DFT results

Within MACE-MPA-0 (machine-learned potential), monoclinic ordered Ge₀.₅Si₀.₅O₂ (space group #9) is found to have a mean atomic volume of 19 Å³ per atom.

MnPdPtNi (space group Pmmm) (at 8 GPa) was studied in LAK, where its DOS(EF) equals 0.428 states/eV per atom, its mean Fermi speed equals 5.160 10⁵ m/s, its spin polarisation of the electronic states near the Fermi level equals -26.64 % and its maximum local spin moment equals 3.938 Bohr magnetons.

Within PET-OMAD-S (machine-learned potential), tetragonal Cd₅Ge₃H (space group #140) is found to have a formation energy from the elements of 0.2 eV/atom.

Within r2SCAN, tetragonal CdP₂ (space group #98) is found to have a directionally averaged hole effective mass (harmonic mean) of 0.540 m₀.

Experimentally, NbN (ε, hexagonal, P63/mmc) has a formation enthalpy of -1.226 eV/atom. Within LDA, WC-type NbN (space group #187) is found to have a formation energy from the elements of -1.5 eV/atom.

TiMo (space group Cmmm) was studied in WC, where its mean atomic volume equals 15 Å³ per atom.

orthorhombic ZrGeTe₄ (space group #36) (uniaxially strained by -3.6% along [001], zero transverse strain) was studied in r2SCAN+D3(BJ), where its strain energy equals 10.02 meV atom⁻¹ and its applied uniaxial stress (σ > 0 for tension) equals -3.073 GPa.

monoclinic H₂CdSiO₄ (space group #6) was studied in MACE-MPA-0 (machine-learned potential), where its wavenumber of the lowest-lying optical phonon at the Brillouin zone centre (negative if imaginary) equals 139.8 cm^-1.

When unstrained CsI (Pm-3m) is measured, the highest zone-centre phonon is 63.71 cm⁻¹ (measured phonon dispersion). cubic CsI (space group #225) (+1.5% equibiaxial strain in (001)) was studied in PBE+D3(BJ)+SOC (remark: without LO-TO splitting), where its maximum zone-center phonon frequency (no LO-TO splitting) equals 69 cm^-1.

Within PBEsol, Cs2SiF6 (space group Fm-3m) (on the lattice of Cs2GeF6) is found to have a CBM effective mass of 0.51 m₀.

orthorhombic NiPtFe (space group #44) (constrained to the FeCoNi lattice) was studied in WC, where its density of electronic states g(E) within roughly 0.2 eV on either side of the Fermi level equals 1.124 states/eV per atom, its mean Fermi speed equals 3.105 10⁵ m/s, its spin polarisation of the electronic states near the Fermi level equals 23.30 % and its maximum local spin moment equals 2.254 Bohr magnetons.

When unstrained VPt2 (Immm) is measured, the volume is 14.39 Å³/atom (diffraction). MoPt2-type VPt2 (space group Immm) (+2.4% biaxial strain in the (100) plane) was studied in r2SCAN, where its mean atomic volume equals 15 Å³ per atom.

As measured, In2Te3 (F-43m) has a band gap of 1.04 eV (298 K, indirect). Within rSCAN, rhombohedral In₂Te₃ (space group #166) is found to have a calculated VBM–CBM gap of 0.0 eV.

Experimentally, unstrained Li2O (Fm-3m) has a band gap of 8.0 eV (single crystal). alpha-Li₂O (-1.6% equibiaxial strain in (111)) was studied in GW (G₀W₀@PBE), where its calculated VBM–CBM gap equals 7.3 eV.

orthorhombic ZnAgPt₂ (space group #47) (-2% equibiaxial strain in (100)) was studied in PBEsol, where its wavenumber of the lowest-lying optical phonon at the Brillouin zone centre (negative if imaginary) equals 82.60 cm^-1.

rhombohedral GeSb₂Te₄ (space group #166) (uniaxially strained by -2.25% along [11̄00], zero transverse strain) was studied in r2SCAN, where its density of electronic states g(E) within roughly 0.2 eV on either side of the Fermi level equals 0.323 states/eV per atom.

orthorhombic InYBa₂Se₅ (space group #36) (+1.5% equibiaxial strain in (001)) was studied in r2SCAN, where its CBM effective mass equals 0.25 m₀.

WMo5C6 (space group Amm2) was studied in PBE (remark: doubtful: it includes the strain energy of another functional's geometry), where its formation energy from the elements equals -0.2 eV/atom.

Within rev-vdW-DF2, CrNbS2Se2 (space group P2/m) (-2.4% uniaxial strain along [010]) is found to have an a of 5.802 Å, a cell length b of 3.317 Å, a lattice constant c of 6.016 Å, a ρ of 5.263 g/cc, an average nearest-neighbour interatomic distance of 2.424 Å and a minimum distance from Se to its nearest neighbors of 2.512 Å.

trigonal Ge₂Ga₂O₅ (space group #164) (external pressure of 1 GPa) was studied in rev-vdW-DF2, where its mean atomic volume equals 12 Å³ per atom.

MgCdSSe (space group Pmm2) was studied in PW91+U, where its mean atomic volume equals 26 Å³ per atom.

orthorhombic ordered AuBr₀.₅I₀.₅ (space group #38) (-2% equibiaxial strain in (010)) was studied in PBE+D3(BJ), where its DOS(EF) equals 0.081 states/eV per atom and its average in-plane stress (tensile positive) equals -2.948 GPa.

orthorhombic TiSi (space group #65) (under biaxial strain of +1% in the (010) plane, other dimensions fixed) was studied in MACE-MPA-0 (machine-learned potential), where its wavenumber of the lowest-lying optical phonon at the Brillouin zone centre (negative if imaginary) equals 141.4 cm^-1.

Within PBEsol, rhombohedral PdGeO₂ (space group #166) is found to have a mean atomic volume of 12 Å³ per atom.